Benchmark for ErFe4Al9Si6 (P42/nmc)

Volume: calculated: r²SCAN 13.86 Å³/atom | lab: 14.26 Å³/atom (298 K, diffraction)